[PET-MAD-S 1.6 (machine-learned potential)] NbWMo2 [No. 225] (remark: without LO-TO splitting): highest-frequency Γ mode without LO–TO splitting = 209 cm-1
[rigid-ion Morse (force field)] Zn4SnSiO8 [No. 82], -0.5% (110) biaxial strain (remark: without LO-TO splitting): highest-frequency Γ mode without LO–TO splitting = 850 cm-1
[PET-MAD-S 1.6 (machine-learned potential)] ScNaSn [No. 216] (remark: without LO-TO splitting): highest-frequency Γ mode without LO–TO splitting = 255 cm-1
[SevenNet-0 (machine-learned potential)] Mg3CdO4 [No. 221], using the Mg3ZnO4 cell parameters (remark: without LO-TO splitting): highest-frequency Γ mode without LO–TO splitting = 613 cm-1
[DFT (PBE)] InAlP2 [No. 115], -0.5% uniaxial deformation along [110] (remark: without LO-TO splitting): highest-frequency Γ mode without LO–TO splitting = 402 cm-1
[PBE+D3(BJ)] WS2 [No. 194], +2% (0001) biaxial strain (remark: without LO-TO splitting): highest-frequency Γ mode without LO–TO splitting = 429 cm-1; vs experiment: WS2 (P63/mmc): highest zone-centre phonon 438 cm⁻¹ (at 300 K, by infrared reflectance, on a pressed pellet)
[DFT (PBEsol)] BaSbCl [No. 9], uniaxial ε_[010] = +1.5%, ε⊥ = 0 (remark: doubtful: a control may not isolate what it is meant to, or may not be quite as described; without LO-TO splitting): highest-frequency Γ mode without LO–TO splitting = 136 cm-1
[DFT (PBEsol)] SiO2 [Ama2], -1% biaxial strain in the (100) plane (remark: without LO-TO splitting): highest-frequency Γ mode without LO–TO splitting = 1193 cm-1; vs experiment: unstrained SiO2 (rutile (stishovite), P42/mnm): highest zone-centre phonon 967 cm⁻¹ (Raman scattering)
[DFT (PBEsol)] Mg6S5Se [No. 156] (remark: without LO-TO splitting): highest-frequency Γ mode without LO–TO splitting = 407 cm-1
[DFT (PBE)] BiSbSeTe2, two-dimensional structure, uniaxial strain εyy = +0.8%, y in-plane and ⊥ shortest lattice vector (remark: without LO-TO splitting): highest-frequency Γ mode without LO–TO splitting = 172 cm-1
[PBE+D3(BJ)] WMoS2Se2 [No. 6], +1.5% uniaxial deformation along [100] (remark: without LO-TO splitting): highest-frequency Γ mode without LO–TO splitting = 424 cm-1
[PBE+D3(BJ)] MoSSe [No. 186], +1.6% uniaxial deformation along [1-100] (remark: without LO-TO splitting): highest-frequency Γ mode without LO–TO splitting = 435 cm-1; vs experiment: MoSSe (P3m1): highest zone-centre phonon 442 cm⁻¹ (film, 1 layer, 10 K, Raman)
[PET-OMat-S+D3(BJ) (machine-learned potential)] SiS2 [I-42d], on the lattice of GeS2 (remark: doubtful: it relaxed to a cell whose proportions differ from the given one's by over 8%; without LO-TO splitting): highest-frequency Γ mode without LO–TO splitting = 514 cm-1; vs experiment: unstrained SiS2 (bulk chain structure of edge-sharing tetrahedra, Ibam): highest zone-centre phonon 630 cm⁻¹ (Raman)
[MACE-MPA-0 (machine-learned potential)] GaCu2InO4 [C2/m] (remark: without LO-TO splitting): highest-frequency Γ mode without LO–TO splitting = 611 cm-1
[optB88-vdW] chalcopyrite CdSiAs2 [I-42d] (remark: without LO-TO splitting): highest-frequency Γ mode without LO–TO splitting = 364 cm-1
[GFN1-xTB (tight binding)] Nb2SSe3 [No. 156] (remark: without LO-TO splitting): highest-frequency Γ mode without LO–TO splitting = 317 cm-1